PET-OMAD-S (machine-learned potential) run on Al4BP5 in R3m finished: elastic constant C44 = 41.62 GPa, Poisson's ratio (Hill average) = 0.281, Vickers hardness (empirical estimate) = 6.985 GPa, longitudinal speed of sound in a polycrystal = 7.897 km/s, transverse speed of sound in a polycrystal = 4.359 km/s, elastic Debye temperature = 545.2 K
LDA+U run on Hf3Sn in Pm-3m finished: calculated band gap = 0.00 eV
HSE06 hybrid DFT run on Mg2SnSiAs4 in I-4 finished: lattice constant a = 5.985 Å, lattice constant c = 11.34 Å, density = 4.049 g/cm³, mean distance to the nearest neighbour = 2.454 Å, shortest distance from Mg to its first shell of neighbours = 2.601 Å, longest distance from Mg to its first shell of neighbours = 2.637 Å
optB88-vdW run on AgCl3 in R-3m finished: volume = 26.3 Å³ per atom
MS-B86bl run on Pd6NiBi in P4/mmm, -1% uniaxial strain along [001] finished: net moment = 0.25 μB per atom
N12 run on Cd6SSe2Te3 in Pmm2 (remark: without LO-TO splitting) finished: top optical phonon = 258 cm⁻¹
MACE-MPA-0 (machine-learned potential) run on Hf4Mn2Fe3Co3 in C2/m finished: elastic Debye temperature = 330.8 K
SCAN run on TaTi in P4/nmm, -1.5% biaxial strain in the (100) plane finished: volume = 17.1 Å³ per atom
DFT (PBEsol) run on Ti5Rh4Pt in P4/mmm finished: volume = 14.6 Å³ per atom
HSE06+D3 run on GeH3Cl in Cmc21, -2% biaxial strain in the (001) plane finished: volume = 16.5 Å³ per atom
r2SCAN meta-GGA run on ZrSeS in P-4m2 finished: volume = 25.3 Å³ per atom
r2SCAN meta-GGA run on Cr5Al2CN2 in R-3m (remark: not the ground state) finished: volume = 10.9 Å³ per atom
DFT (PBEsol) run on Sc2Se2Te in Immm, -1% biaxial strain in the (001) plane (remark: doubtful: the gap is so narrow that the bands may be inverted) finished: mean electron mass = 0.40 electron masses
MACE-MPA-0 (machine-learned potential) run on MgAlInPbO6 in R3 finished: shear modulus (Hill average) = 70.62 GPa, Young's modulus (Hill average) = 184.0 GPa, elastic constant C11 = 283.2 GPa, elastic constant C12 = 128.0 GPa, elastic constant C13 = 93.64 GPa, elastic constant C33 = 221.2 GPa
SevenNet-0 (machine-learned potential) run on Ba2SrSn3O9 in P4/mmm finished: volume = 14.4 Å³ per atom
DFT (PBEsol) run on Nb2MnPt9 in P4/mmm finished: lattice constant a = 3.938 Å, lattice constant c = 11.75 Å, density = 18.19 g/cm³, mean distance to the nearest neighbour = 2.740 Å
DFT (PBEsol) run on ordered Sc0.25Ga0.5Al0.25N in Pmm2 finished: static permittivity = 11.0
MACE-MPA-0 (machine-learned potential) run on BaOsGeO6 in P-31c finished: volume = 15.2 Å³ per atom
r2SCAN+D3(BJ) run on Mg2Ga2S5 in P-3m1 finished: energy of formation = -1.28 eV per atom
r2SCAN meta-GGA run on Bi2Ir2O7 in Fd-3m, +1.5% biaxial strain in the (111) plane finished: reflectance at 589 nm = 12.14 %, refractive index at 589 nm = 2.013, extinction coefficient at 589 nm = 0.294, refractive index at 193 nm = 1.649, extinction coefficient at 193 nm = 1.786
DFT (PBEsol) run on Ca2Ti2O5 in P4/mmm finished: lowest optical phonon at the zone centre (negative if imaginary) = -121.4 cm⁻¹
DFT (PBEsol) run on Sr3LaSe4 in Cmmm finished: volume = 28.9 Å³ per atom
Stillinger-Weber (force field) run on Hg3Zn3Se4Te2 in Cm, -0.8% biaxial strain in the (100) plane finished: energy relative to the unstrained cell = 0.947 meV/atom, mean in-plane stress, positive in tension = -0.696 GPa
r2SCAN+rVV10 run on SnMoS2Se2 in Pm, at 4 GPa (remark: doubtful: the average over energy may be far from the value at the Fermi level itself, and can even change the other way) finished: density of states within about 0.2 eV of the Fermi level = 0.334 states/eV per atom
TM run on Ni2Al3 in I4/mmm finished: volume = 12.4 Å³ per atom
OFR2 run on Ti2V2C3 in C2/m, -2.25% biaxial strain in the (001) plane finished: density of states within about 0.2 eV of the Fermi level = 0.412 states/eV per atom
r2SCAN meta-GGA run on NaCl-type GaN, -1.5% biaxial strain in the (110) plane finished: volume = 9.2 Å³ per atom [observed: unstrained GaN (P63mc): volume 11.52 Å³/atom (diffraction)]
r2SCAN meta-GGA run on Ag2Te2Se in C2/m, -1.5% biaxial strain in the (001) plane finished: lattice constant a = 7.158 Å, lattice constant b = 4.092 Å, lattice constant c = 9.209 Å, density = 7.024 g/cm³, mean distance to the nearest neighbour = 2.751 Å, shortest distance from Te to its first shell of neighbours = 2.690 Å
HSE06 hybrid DFT run on HfPt2Ni in I4/mmm finished: energy of formation = -0.98 eV per atom
SevenNet-l3i5 (machine-learned potential) run on Zr4B2SbS in P-6m2 finished: bulk modulus = 131 GPa
PBEsol+D3(BJ) run on Mg2PbZn2Te5 in I-4m2 finished: calculated band gap = 1.13 eV
HSEsol run on ordered Bi2S0.5Te2.5 in Cm, +0.75% shear strain between [010] and [001] finished: calculated band gap = 0.82 eV